| compound | space group | system | method | average volume per atom [A^3/atom] | experimental value |
|---|---|---|---|---|---|
| ordered Ba0.5Ca0.5Ga2O4 | Imm2 | - | r2SCAN+rVV10 | 13.8 | volume 14.01 Å³/atom (293 K, diffraction) |
| Zr2Ga | I4/mcm | - | r²SCAN | 20.3 | volume 20.39 Å³/atom (diffraction) |
| Y7WSi8O28 | P1 | - | r²SCAN | 12.7 | - |
| NaCl-type ZrSe | - | spin-restricted | r²SCAN | 20.5 | - |
| AgBi3 | Cmcm | - | rev-vdW-DF2 | 28.6 | - |
| Mg4ZnO5 | C2/m | - | HSE | 9.4 | - |
| Ba3ZnAl4 | P6_3mc | - | r²SCAN | 29.2 | - |
| Zn2AsI | I-42d | - | HSE | 28.0 | - |
| BaMg2Bi2 | P-3m1 | - | r2SCANh | 34.2 | volume 33.63 Å³/atom (diffraction) |
| hexagonal Ce3Al | - | - | r²SCAN | 26.4 | volume 29.27 Å³/atom (diffraction) |
| InSe (indium monoselenide) | I4/mcm | - | r2SCAN+rVV10 | 27.3 | - |
| La3As4 | I-43d | - | r²SCAN | 26.7 | - |
| NaAl(CO3)(OH)2 (dihydroxyaluminum sodium carbonate) | Imma | - | r²SCAN | 9.7 | volume 9.84 Å³/atom (diffraction) |
| SrMg17Zn18Se18S18 | P3m1 | - | r2SCANh | 23.1 | - |
| DyEr6S8 | Fm-3m | - | r²SCAN | 21.4 | - |
| La3Ni4Si4 | Immm | - | r²SCAN | 18.5 | - |
| fluorite-type manganese(II) fluoride | - | - | r²SCAN | 11.4 | MnF2 (P42/mnm): volume 13.10 Å³/atom (diffraction) |
| BiIn4Te3 | I4/mmm | - | r2SCAN+rVV10 | 29.8 | - |
| CdSiAsP | Cc | - | r2SCAN+D4 | 22.3 | - |
| Pb24O47F | Pm | spin-restricted | r²SCAN | 13.4 | - |
| In2Ga4O9 | P-3c1 | - | GGA-PBEsol | 10.7 | - |
| YZr2Sn | Cmcm | - | r2SCAN+rVV10 | 25.4 | - |
| Li4Ta3NbO12 | R3 | - | r2SCAN+rVV10 | 10.4 | - |
| TbNi2In | Pmma | - | r²SCAN | 17.6 | - |